With SevenNet-0 (machine-learned potential), we obtain for ScPb₂BiO₆ in Amm2 an average volume per atom of 15.4 Å³/atom.

Calculations on BaFe2PAs in I4mm with SevenNet-0 (machine-learned potential) yield an average volume per atom of 19.1 Å³/atom.

With GW (G0W0 from PBE), we obtain for galena (PbS) in Fm-3m a calculated band-gap energy of 0.59 eV. Measurements on it find a band gap of 0.4 eV (galena).

With LAK, we obtain for a (100)-oriented rutile GeO₂ surface (11.1 Å film) (remark: doubtful: it includes the strain energy of another functional's geometry) a surface formation energy of 1.20 J m-2.

With MACE-MPA-0 (machine-learned potential), we obtain for Ba₂Ca₂HfTi₃O₁₂ in P4̄ a frequency of the highest optical mode at Γ in the computed cell of 780.1 cm-1.

Calculations on Cd₃Al₂SnO₈ in Cm with DFT (PBE) (remark: doubtful) yield a m_h* (harmonic average over directions) of 3.870 m_0.

Calculations on a (112̄0)-oriented ordered CdSe₀.₅Te₀.₅ surface in P3m1 (11.3 Å film) with HSEsol yield a calculated band-gap energy of 1.94 eV.

With DFT (PBE), we obtain for the (110) surface of Ta2NbC3 in I4/mmm (4.5 Å film) a D(E) averaged from about 0.2 eV below to about 0.2 eV above E_F of 0.391 states/eV per atom.

Calculations on TiGeO₄ in Cmmm with DFT (PBEsol) yield a lattice parameter along the a axis of 6.405 angstrom, a lattice parameter b of 6.431 angstrom and a lattice parameter c of 2.893 angstrom.

Calculations on ordered Ta₀.₇₅Nb₀.₂₅ in Fm3̄m with r2SCAN meta-GGA yield a D(E) averaged from about 0.4 eV below to about 0.4 eV above E_F of 1.271 states/eV per atom, a modulus of rigidity (Hill average) of 57.42 GPa, a Young's modulus (Voigt–Reuss–Hill average) of 156.9 GPa, a frequency of the highest optical mode at Γ in the computed cell of 187.3 cm-1 and a ΔH_mix from the Im3̄m end members Nb and Ta of 4.777 meV atom⁻¹.

Calculations on PtNiAlAs in Pmn2₁ with PET-OMat-S (machine-learned potential) yield an average volume per atom of 15.2 Å³/atom.

With DFT (PBEsol), we obtain for a (110)-oriented GaNbO₄ surface in C2/m (3.6 Å film) a nearest-neighbor distance averaged over all atoms of 1.870 angstrom, a film thickness t from the outermost nuclear positions of 2.967 angstrom and a smallest interatomic separation of 1.787 angstrom.

Calculations on a (101̄0)-oriented wurtzite GaN surface in P6₃mc (5.6 Å film) with DFT-LDA yield an electron affinity (EA) of 4.23 eV. As measured, the (10-10) surface of GaN (P63mc) has an electron affinity of 4.06 eV ((10-10) face, scanning tunnelling spectroscopy in vacuum).

With DFT (PBE), we obtain for a (110)-oriented YVRu₂ surface in P4/mmm (6.5 Å film) a D(E) averaged from about 0.2 eV below to about 0.2 eV above E_F of 0.850 states/eV per atom.

Calculations on a (001)-oriented rock-salt BaO surface in Fm3̄m (16.8 Å film) with DFT (PBEsol) yield a surface formation energy of 0.37 J m-2.

With HSE06 hybrid DFT, we obtain for 2H-WS₂ in P6₃/mmc a calculated width of the largest electronic gap close to E_F of 1.593 eV and a calculated highest occupied to lowest unoccupied eigenvalue gap of 1.593 eV. Experimentally, it has a band gap of 1.35 eV (2H).

Calculations on a (112̄0)-oriented CdSnSb₂ surface in R3m (7.1 Å film) with DFT (PBEsol) yield an E_vac − E_F of 4.66 eV.

With DFT (PBE), we obtain for a neutral Ga vacancy in LiGaS₂ in R3m (28-atom cell) (remark: doubtful: the moment doesn't fit the electron count, so bands are partly filled on this k-mesh) a calculated width of the largest electronic gap close to E_F of 1.204 eV and a calculated highest occupied to lowest unoccupied eigenvalue gap of 0.000 eV. As measured, undoped LiGaS2 (orthorhombic Pna21) has a band gap of 4.15 eV (single crystal, optical absorption).

Calculations on Sn substituting for Al (site 1 of 2) in AlF3 in Cmcm (1 in 6) with PW91 yield a net μ_spin per cell of 0.999 μB and a maximum atom-resolved spin moment of 0.365 μB.

With DFT (PBEsol), we obtain for a neutral In vacancy (site 1 of 6) in ordered In₀.₇₅Ga₀.₂₅N in P3m1 (48-atom cell) a mean outward relaxation of the nearest neighbours around the defect of 0.149 angstrom and a displacement d_max of the most displaced host atom of 0.193 angstrom.

With PBE0@PBE, we obtain for a (112̄0)-oriented LiInO₂ surface in R3̄m (7.9 Å film) a calculated direct band gap of 3.777 eV.

Calculations on a (110)-oriented chalcopyrite CdGeAs₂ surface (8.4 Å film) with DFT-LDA yield an E_vac − E_VBM of 5.16 eV.

Calculations on a (110)-oriented Sc₃InAlN₅ surface in I4mm (8.9 Å film) with DFT-LDA (remark: doubtful: it includes the strain energy of another functional's geometry) yield a surface formation energy of 1.21 J m-2.

Calculations on a 2D form of Bi₂BrCl₂I₃ with DFT (PBE) (remark: doubtful) yield an electron affinity (EA) of 4.04 eV.

With DFT-LDA, we obtain for a (110) film of MnZnS2 (about 7 Å thick ({100} on the underlying cubic axes), with Sn for the outermost Mn) a calculated band-gap energy of 0.00 eV.

Calculations on the (11-20) surface of TiMoC in P3m1 (6.0 Å film) with DFT (PBE) yield a surface formation energy of 3.01 J m-2.

With r2SCAN meta-GGA, we obtain for a Pb dopant on a Bi site in La₂BiO₂ in I4/mmm (1 in 5) a D(E) averaged from about 0.4 eV below to about 0.4 eV above E_F of 0.200 states/eV per atom.

With HSE06@PBE, we obtain for a (112̄0)-oriented ordered Hg₀.₅Zn₀.₅S surface in P3m1 (4.0 Å film) a calculated direct band gap of 3.153 eV.

Calculations on CuSn5O6 in P4mm with rev-vdW-DF2 (remark: doubtful) yield a D(E) averaged from about 0.4 eV below to about 0.4 eV above E_F of 0.139 states/eV per atom.

With DFT (PBE), we obtain for ordered Sc₂In₀.₅Ga₀.₅ in P6̄m2 a lattice parameter along the a axis of 4.945 angstrom, a lattice parameter c of 6.203 angstrom, a density ρ of 4.606 g/cm^3, a nearest-neighbor distance averaged over all atoms of 2.920 angstrom and a mean Sc–neighbor distance (11 nearest neighbors) of 3.167 angstrom.

Calculations on neutral interstitial Ti in Ti₄HgPbC₂ in P6̄m2 (32-atom cell, from the pure elements) with MACE-MPA-0 (machine-learned potential) yield a formation energy of 3.66 eV.

With MACE-MPA-0 (machine-learned potential), we obtain for La₄Te₃SO₄ in Cm an average volume per atom of 22.5 Å³/atom.